DFT-PBEsol gives La2MnAlSe6 (No. 123) a theoretical energy band gap of 0.0 eV.
DFT (LDA) gives K3TaO8 (No. 121) (+1.5% biaxial strain in the (001) plane, other dimensions held) a harmonic mean of the directional hole effective masses of 3.735 m_e.
GFN1-xTB (tight binding) predicts that Ga6P3As2Sb (P3m1) (remark: without LO-TO splitting) has a maximum zone-center phonon frequency (no LO-TO splitting) of 341 cm-1.
In experiments on GaTe (C2/m), the volume is 29.94 Å³/atom (diffraction). DFT (LDA) predicts that hexagonal GaTe (No. 194) has a volume per atom of 29 A^3/atom.
PET-OMat-S+D3(BJ) (machine-learned potential) gives Rb2PdC2 (No. 164) an elastic tensor component C44 of 5.02 GPa and a Poisson's ratio (Voigt–Reuss–Hill average) of 0.315.
revTPSS gives ordered In0.5Al0.5N (No. 160) (-1.6% uniaxial strain along [0001]) a harmonic mean of the directional hole effective masses of 0.277 m_e, a strain energy Es of 3.465 meV atom⁻¹ and an axial stress under uniaxial loading (tensile positive) of -4.738 GPa.
DFT-r2SCAN predicts that RbZn4As3 (No. 123) (-1.5% biaxial strain in the (001) plane) (remark: doubtful: the k-mesh, or the interpolation on it, may be too coarse) has a lowest zone-centre optic mode frequency (negative when imaginary) of 28.16 cm-1.
PBE+D3 gives Cs2O (No. 166) (remark: doubtful: it relaxed to a cell whose proportions differ from the given one's by over 8%) a harmonic mean of the directional hole effective masses of 2.117 m_e.